1. RhB in P63/mmc, (10-12) surface: r²SCAN electron work function 4.99 eV
2. Nb4Al in I4/mmm, (105) surface plane: r²SCAN electron work function 4.50 eV
3. LuNi in Cmcm, (010) surface plane, NSP calculation: r²SCAN electron work function 2.95 eV
4. LaIr2B2C in I4/mmm, (112) surface: r²SCAN electron work function 4.05 eV
5. TiPd in Cmcm, (001) surface plane: r²SCAN electron work function 4.20 eV
6. Mn3AuN in Pm-3m, (111) surface: r²SCAN electron work function 4.60 eV
7. YAu2Si2 in I4/mmm, (112) surface plane: r²SCAN electron work function 4.54 eV
8. ZrPt in Cmcm, (110) surface: r²SCAN electron work function 4.34 eV
9. NiAs-type RhBi, (10-10) surface plane: r²SCAN electron work function 4.37 eV
10. YTa4C5 in I4/m, (310) surface plane: r²SCAN electron work function 3.13 eV
11. hcp Ru, (10-10) surface plane: r²SCAN electron work function 4.77 eV; vs observed: work function 4.6 eV (single crystal, (10-10) face, recommended from several methods)
12. B2 RhGa in Pm-3m, (100) surface: r²SCAN electron work function 4.38 eV
13. Nb3Au2 in I4/mmm, (001) surface plane: r²SCAN electron work function 4.74 eV
14. Zr2Cd in I4/mmm, (110) surface: r²SCAN electron work function 3.61 eV
15. WMoB in Cmcm, (170) surface plane: r²SCAN electron work function 4.81 eV
16. La3Tl in Pm-3m, (110) surface plane: r²SCAN electron work function 2.81 eV
17. Nb in Im-3m, (211) surface plane: r²SCAN electron work function 3.81 eV; vs observed: work function 4.45 eV ((211) face)
18. CeRu2B2C in I4/mmm, (112) surface plane: r²SCAN electron work function 3.91 eV
19. WNiB in Cmcm, (111) surface plane, NSP calculation: r²SCAN electron work function 4.93 eV
20. Y3InB in Pm-3m, (110) surface: r²SCAN electron work function 2.69 eV
21. ω-Ti, (11-20) surface plane: r²SCAN electron work function 4.47 eV; vs observed: Ti (P63/mmc): work function 4.3 eV (approximate value)
22. alpha-MoSi2 in I4/mmm, (101) surface: r²SCAN electron work function 5.07 eV; vs observed: MoSi2 (I4/mmm): work function 4.73 eV
23. B2 YCu, (111) surface plane: r²SCAN electron work function 2.91 eV
24. beta-MoB in Cmcm, (150) surface plane: r²SCAN electron work function 4.64 eV